First-principles data

compound  symmetry  case  functional  remark  result  experimental value
Nb4WSi3 (niobium tungsten silicide)  I4/mcm, No. 140  (101)-oriented surface, 11.2 Å film  r2SCAN meta-GGA  -  γ_surf 2.39 J/m²  -
ZrAg2Sn  Fm-3m  -  r2SCAN meta-GGA  -  theoretical band-gap energy 0.00 eV  -
Ti-Ga-Al compound Ti3GaAl2  C2/m, No. 12  (100)-oriented surface, 4.2 Å film  SevenNet-0 (machine-learned potential)  -  γ_surf 1.89 J/m²  -
Fe-Co-Ni compound FeCo4Ni8  C2/m, No. 12  (110)-oriented surface, 9.5 Å film  DFT (PBEsol)  -  γ_surf 2.96 J/m²  -
Tl2InBiBr6 (thallium indium bismuth bromide)  R3, No. 146  I_Br (site 2 of 2), 1 in 18  HSE06 hybrid DFT  -  theoretical maximum bandgap in the neighbourhood of the Fermi energy 2.072 eV; theoretical electronic gap between occupied and empty levels 2.072 eV  -
D03-type V3Al(110) surface  -  8.5 Å film  MS-PBEl  -  density of electronic states g(E) within roughly 0.2 eV on either side of the Fermi level 0.916 states/eV per atom  -
FeCo3B4  Cm  -  RPA@PBEsol  doubtful: it includes the strain energy of another functional's geometry  ΔH_mix relative to FeB (Cmcm) and CoB (Cmcm) 16.38 meV per atom  -
Ta2W5MoN8 (tantalum tungsten molybdenum nitride)  P1, No. 1  neutral V_W (site 2 of 5), 32-atom cell  r2SCAN+SOC  -  density of electronic states g(E) within roughly 0.4 eV on either side of the Fermi level 0.349 states/eV per atom  -
Sr2YRh4Sb3 (strontium yttrium rhodium antimonide)  P-4m2, No. 115  -  HSE06 hybrid DFT  doubtful: the average over energy may be far from the value at the Fermi level itself, and can even change the other way  density of electronic states g(E) within roughly 0.4 eV on either side of the Fermi level 0.475 states/eV per atom  -
Ti4MoCo3  P4/mmm  (110) surface, 8.5 Å film  DFT (PBEsol)  -  γ_surf 2.22 J/m²  -
Pt-Pd-Zn compound Pt5Pd2Zn  Pbam, No. 55  Fe_Pd, 1 in 8  MACE-MPA-0 (machine-learned potential)  -  substitution energy E_sub -0.51 eV  -
Ti3Si5C8  Pm  B substituting for Si (site 4 of 5), 1 in 10  r2SCAN+D3(BJ)-ATM  doubtful: the cell isn't fully relaxed  net μ_spin per cell 1 Bohr magnetons; largest local spin magnetic moment μ_spin 0.413 Bohr magnetons  -
Ta-Co-Al compound Ta2CoAl3  P6_3/mmc, No. 194  neutral V_Al, 36-atom cell, from the pure elements  optPBE-vdW  doubtful: it includes the strain energy of another functional's geometry  formation energy E_f 2.57 eV  -
Mg2Pb3S4Se  R-3m  -  DFT (PBEsol)  -  formation enthalpy -0.86 eV per atom  -
Cd3Hg3S5Se  P1  neutral Cd vacancy (site 2 of 3), 36-atom cell  HSE06 hybrid DFT  -  theoretical maximum bandgap in the neighbourhood of the Fermi energy 1.106 eV; theoretical electronic gap between occupied and empty levels 0.000 eV  -
Au-Ag compound AuAg4  I4/mmm, No. 139  (110)-oriented surface, 4.1 Å film  r2SCAN+SOC  doubtful: it includes the strain energy of another functional's geometry  γ_surf 1.07 J/m²  -
VMn2Co  Fm-3m  (110) surface, 6.0 Å film  MS-PBEl  doubtful  magnetic moment 1.46 μB/atom  -
Fe-Co-Ni compound Fe2CoNi5  Pbam, No. 55  neutral V_Ni (site 3 of 3), 32-atom cell, from the pure elements  SevenNet-0 (machine-learned potential)  -  formation energy E_f 1.20 eV  -
Ti-Ta-Co compound Ti5TaCo6  -  (010)-cut slab, about 12 Å thick ({110} on the underlying cubic axes), with Pt for the outermost Co  MS-B86bl  -  density of electronic states g(E) within roughly 0.2 eV on either side of the Fermi level 0.682 states/eV per atom; spin polarization near the Fermi level 55.34 %; largest local spin magnetic moment μ_spin 1.383 Bohr magnetons  -
Cu2SiS3  -  (010)-cut slab, about 11 Å thick (on the ordered crystal's own axes), with O for the outermost S  TASK  -  theoretical direct band gap 1.060 eV  -
CaCu2As2 (calcium copper arsenide)  P-3m1, No. 164  -  r2SCAN meta-GGA  -  formation enthalpy -0.52 eV per atom  -
CaMg6VO8 (calcium magnesium vanadium oxide)  P4/mmm, No. 123  neutral v_Mg (site 1 of 3), 32-atom cell, from the pure elements  HSE06 hybrid DFT  doubtful: it includes the strain energy of another functional's geometry  formation energy E_f 5.02 eV  -
BaSr2S3 (barium strontium sulfide)  Immm, No. 71  Cl_S (site 1 of 2), 1 in 15  DFT (PBEsol)  -  substitution energy E_sub 0.23 eV  -
MnTe  F-43m  -  DFT-LDA  -  magnetic moment 2.45 μB/atom  -
WSnS2Se2  -  Te_Se (2-fold site) in a sheet, 8.33% Te  DFT (PBEsol)  doubtful  WF 5.51 eV  -
NbCo4Al5  P4/mmm  -  DFT (PBEsol)  -  single-crystal elastic constant C33 263.7 GPa; single-crystal elastic constant C44 143.7 GPa; Poisson's ratio (Hill) 0.248; longitudinal wave speed cL in a polycrystal 7.235 km s⁻¹; S-wave velocity of the polycrystalline material 4.186 km s⁻¹; Debye temperature from elastic constants 600.1 K  -
B11 TiAu  P4/nmm, No. 129  As_Ti, 1 in 16  DFT-LDA  doubtful: it includes the strain energy of another functional's geometry  substitution energy E_sub 0.91 eV  -
CdPtGe  Pnma  -  OFR2  -  density of electronic states g(E) within roughly 0.4 eV on either side of the Fermi level 0.331 states/eV per atom  -
α-SnSe  Pnma  sheet, 2 layers  r2SCAN+rVV10  -  EA 3.49 eV  SnSe (orthorhombic (GeS-type, Pnma)): electron affinity = 4.03 eV ((100) face, photoemission plus optical absorption)
Hf3PTe3(010) surface  P2_1/m, No. 11  5.7 Å film  HSE06 hybrid DFT  -  WF 4.45 eV  -
MgCd3S2Se2  R3m  (11-20) surface, 8.4 Å film  DFT (PBEsol)  -  ionization energy 5.93 eV  -
Cd3Pb5Sn2Se4Te6  C2, No. 5  -  HSE06 hybrid DFT  doubtful: it includes the strain energy of another functional's geometry  formation enthalpy -0.44 eV per atom  -